DFT results

With DFT-HSE06, we obtain for Au3Bi3Te5Se in Cm (on the lattice of In3Bi3Te5Se) a calculated smallest direct gap of 1.293 eV.
Calculations on Ti₂Ta₅ in R3̄m, #166 (lattice parameters set to Ti₂Mo₅ values) with MS0 yield a density of states within about 0.2 eV of the Fermi level of 1.428 states/eV per atom.
Calculations on PdAg2Sn4 in R-3m with PET-OMat-S (machine-learned potential) (remark: without LO-TO splitting) yield a top optical phonon of 174 cm-1.
With DFT-r2SCAN, we obtain for cubic SrVO3 in Pm-3m (+4.5% shear strain between [110] and [001]) a mean distance to the nearest neighbour of 2.071 Å, a shortest distance from Sr to its first shell of neighbours of 2.673 Å and a longest distance from Sr to its first shell of neighbours of 2.759 Å.
As measured, unstrained Mg2PN3 (Cmc21) has a band gap of 5.3 eV (powder, N K-edge X-ray emission and absorption spectroscopy). With DFT-HSE06, we obtain for Mg₂PN₃ in Cmc2₁, #36 (uniaxial [010] strain of +1.2%) a calculated band gap of 5.06 eV.
With DFT (LDA), we obtain for ZrGa₆ in Fm3̄m, #225 a bulk modulus of 84 GPa.
Calculations on Ta3Pd2PtIn3 in P-62m with r2SCAN+rVV10 yield a volume of 17.5 Å³/atom.
Calculations on Lu3AlO6 in Cmc21 (+2.4% biaxial strain in the (100) plane) with DFT-HSE06 yield a volume of 12.9 Å³/atom.
Calculations on Ta2Sb2SO in P-1 with MACE-MPA-0 (machine-learned potential) yield a bulk modulus of 58 GPa.
Calculations on TaPdCuIn in F4̄3m, #216 with PET-OMat-S (machine-learned potential) yield a shear modulus (Hill average) of 31.74 GPa, a Young's modulus (Hill average) of 88.96 GPa, an elastic constant C11 of 160.9 GPa, an elastic constant C12 of 145.0 GPa, an elastic constant C44 of 72.05 GPa and a Poisson's ratio (Hill average) of 0.401.
Calculations on SrCa₂MoN₄ in Pmn2₁, #31 with DFT-PBEsol (remark: doubtful: the pseudopotential, basis or grid may have caused an error) yield a reflectance at 589 nm of 20.77 %, a refractive index at 589 nm of 2.675, a refractive index at 193 nm of 1.816 and an extinction coefficient at 193 nm of 1.740.
Calculations on Ti₂GaC in R3m, #160 (uniaxial [11̄00] strain of +2%) with DFT-HSE06 yield a density of states within about 0.2 eV of the Fermi level of 0.219 states/eV per atom, a mean Fermi velocity of 6.080 10⁵ m/s, an energy relative to the unstrained cell of 5.138 meV/atom and a uniaxial stress, positive in tension of 6.035 GPa.